Compound & Symmetry & Case & measured & Theory & Remark & Calculated band gap [eV] \\
\hline
lanthanum lutetium oxide (LaLuO$_3$) & No. 148 & - & LaLuO3 (Pnma): optical gap = 5.6 eV (at an unstated temperature, on a single crystal) & DD-RSH-CAM & - & 6.7 \\
Nb2 V1 W1 & No. 225 & - & - & DFT (LDA) & - & 0.0 \\
Ir1 Ni1 Si2 Zr1 & No. 119 & in the ZrCoNiSi$_2$ lattice & - & PBEsol+SOC & - & 0.0 \\
MgP2 & Pna21 & - & - & DFT-r2SCAN & - & 1.6 \\
δ-Al3Ni2 & P-3m1 & +2.25% shear strain between [0001] and [11-20] & - & PBEsol+DMFT & - & 0.0 \\
ordered Mg$_{0.75}$Cd$_{0.25}$O & No. 129 & in the Mg$_3$ZnO$_4$ lattice & - & DFT-HSE06 & - & 3.2 \\
InSeI & C2/m & - & - & DD-RSH-CAM & - & 2.4 \\
Ga1 Rh1 Ti1 W1 & No. 44 & - & - & PBEsol+DMFT & - & 0.0 \\
Cd3 S1 Se4 Zn2 & No. 44 & -0.75% biaxial strain parallel to (001) & - & DFT-HSE06 & - & 1.8 \\
Co2 La2 Si1 Sn1 & No. 99 & - & - & DFT-PBEsol & doubtful: it relaxed to a cell whose proportions differ from the given one's by over 8% & 0.0 \\
Al5P4As & Imm2 & at 2 GPa & - & DFT-HSE06 & - & 2.1 \\
Al1 As2 Ga1 In2 Sb2 & No. 6 & -3% biaxial strain parallel to (001) & - & Hartree-Fock & doubtful & 5.5 \\
K2 O4 Rb1 Re1 & No. 82 & at p = 10 GPa & - & DFT-r2SCAN & - & 2.7 \\
BaCu2GeSe4 & I222 & -1.5% biaxial strain in the (001) plane & unstrained BaCu2GeSe4 (trigonal, P31): band gap = 1.88 eV (single crystal) & DFT-HSE06 & - & 1.2 \\
ordered AlP$_{0.25}$As$_{0.75}$ & No. 12 & - & - & DFT-HSE06 & - & 0.0 \\
Ga1 Ni2 Pd1 & No. 123 & +1.6% biaxial strain in (110), no Poisson relaxation & - & DFT-HSE06 & doubtful: it relaxed to a cell whose proportions differ from the given one's by over 8% & 0.0 \\